DFT results

Q: What does PET-OMAD-S (machine-learned potential) give for a sheet of SnO (remark: doubtful: it relaxed to a cell whose proportions differ from the given one's by over 8%; without LO-TO splitting)?
A: The ω_max(Γ) is 564 cm-1.

Q: What does GFN1-xTB (tight binding) give for hexagonal B4N3As (P-6m2) (remark: doubtful: it relaxed to a cell whose proportions differ from the given one's by over 8%)?
A: The volume per atom is 10.5 Å3/atom.

Q: What does GGA-PBE give for orthorhombic PtNiGe2 (Pmc2_1) (+0.5% uniaxial strain along [100])?
A: The N(E) within ~0.2 eV of E_F is 0.285 states/eV per atom, the E(ε) − E(0) is 0.127 meV atom⁻¹ and the applied uniaxial stress (σ > 0 for tension) is 0.634 GPa.

Q: What does LDA give for Y4Bi3Sb (Pm-3m) (+4.5% shear strain between [110] and [001]) (remark: doubtful)?
A: The E(ε) − E(0) is 2.443 meV atom⁻¹.

Q: What does SCAN give for trigonal SnSi2Ge3 (P3m1)?
A: The calculated bandgap energy is 0.00 eV.

Q: What does GGA-PBE give for orthorhombic Cr3AlB4 (Pmmm) (+1.5% uniaxial strain along [010])?
A: The calculated bandgap energy is 0.00 eV.

Q: What does r2SCAN+rVV10 give for orthorhombic CuSn2ZnO4 (Imm2) (at 3 GPa)?
A: The volume per atom is 15.2 Å3/atom.

Task: estimate the LDA (VWN) result for cubic Pb2ZrTiO6 (lead zirconate titanate 50/50) (Fm-3m).
Answer: calculated bandgap energy 2.31 eV

Q: What does RPBE give for Pt3Al (Pm-3m) (+3% uniaxial strain along [110], other dimensions held)?
A: The N(E) within ~0.2 eV of E_F is 0.696 states/eV per atom and the ⟨v_F⟩ is 3.796 10⁵ m/s.

Q: What does HSE06@PBE give for orthorhombic Sn2S3Se (Imm2) (+2.4% uniaxial strain along [100])?
A: The calculated smallest direct gap is 1.611 eV.

Task: estimate the PET-OMat-S+D3(BJ) (machine-learned potential) result for Cd2MgTe3 (I-4m2).
Answer: volume per atom 34.1 Å3/atom

Q: What does PBE+D3(BJ) give for monoclinic As4P3Cl3 (Pc)?
A: The CBM effective mass is 0.53 mₑ.

Task: estimate the HSE06@PBE result for a freestanding sheet of PbS (lead sulphide) (on the lattice of SnS).
Answer: calculated bandgap energy 1.77 eV

Task: estimate the LDA result for hexagonal mercury oxide (P3_121).
Answer: volume per atom 14.3 Å3/atom
In the lab, HgO (Imm2) shows a volume of 16.13 Å³/atom (diffraction).

Q: What does HSE06@PBE give for wurtzite GaN (P63mc) (+1% biaxial strain in the (0001) plane)?
A: The calculated bandgap energy is 3.09 eV.
In experiments on unstrained GaN (P63mc), the band gap is 3.4 eV (bulk).

Q: What does PW91 give for hexagonal SiGe3 (P-6m2)?
A: The calculated bandgap energy is 0.19 eV.